First-principles data

HSE06 gives beta-GaAlO₃ a calculated VBM–CBM gap of 5.1 eV. When GaAlO3 (alloy, R-3c) is measured, the band gap is 6.45 eV (film, XPS energy-loss onset).
HSE06 gives Ba₂Ca₇B₁₈S₃₆ in No. 147 a calculated VBM–CBM gap of 3.7 eV.
HSE06 predicts that Li2HgGeTe4 in I-4 has a calculated VBM–CBM gap of 1.7 eV.
HSE06 gives LiTaN₂ in No. 141 a calculated VBM–CBM gap of 0.8 eV.
r2SCAN predicts that cesium tungstate in No. 62 has a calculated VBM–CBM gap of 5.5 eV.
GW (G0W0 from r²SCAN) predicts that Ca₃Sb₅AsO₁₈ in No. 150 has a calculated VBM–CBM gap of 4.2 eV.
HSE06 predicts that Li3NH(NH2) in Pm has a calculated VBM–CBM gap of 3.4 eV.
HSE06 predicts that NaZrTeSe in No. 160 has a calculated VBM–CBM gap of 0.0 eV.
HSE06 predicts that delta-zinc dichloride has a calculated VBM–CBM gap of 5.5 eV.
HSE06 gives Ba2HgBr6 in Fm-3m a calculated VBM–CBM gap of 2.7 eV.
HSE06 predicts that Ba₂CdSe₃ in No. 62 has a calculated VBM–CBM gap of 2.6 eV.
HSE06 gives Hg₃HfTe₂F₆ in No. 164 a calculated VBM–CBM gap of 3.3 eV.
HSE06 gives strontium peroxide in No. 139 a calculated VBM–CBM gap of 4.7 eV.
HSE06 gives AgSe in No. 166 a calculated VBM–CBM gap of 0.0 eV.
HSE06 gives Li₂MoO₃(TeO₃) in No. 147 a calculated VBM–CBM gap of 4.6 eV.
r²SCAN+rVV10 predicts that Na₂ZnTiSe₄ in No. 82 has a calculated VBM–CBM gap of 1.7 eV.
r2SCAN gives InAlSe₃ in No. 160 a calculated VBM–CBM gap of 1.5 eV.
r2SCAN gives Li₂Tm₂Zn₁₅ in No. 166 (remark: 4f levels left out) a calculated VBM–CBM gap of 0.0 eV.
PBEsol predicts that Mg₂Ti₄C₃O₃ in No. 164 has a calculated VBM–CBM gap of 0.0 eV.
HSE06 predicts that RaBaSi in No. 62 has a calculated VBM–CBM gap of 0.4 eV.
r2SCAN gives CaOs₄Sb₁₂ skutterudite a calculated VBM–CBM gap of 0.0 eV.
HSE06 gives RbReO₂Cl₄ in No. 1 a calculated VBM–CBM gap of 2.4 eV.
HSE06 predicts that Ba₃(BO₃)P in No. 194 has a calculated VBM–CBM gap of 2.3 eV.
HSE06 gives Cu₄TiS₄ in No. 121 a calculated VBM–CBM gap of 2.4 eV.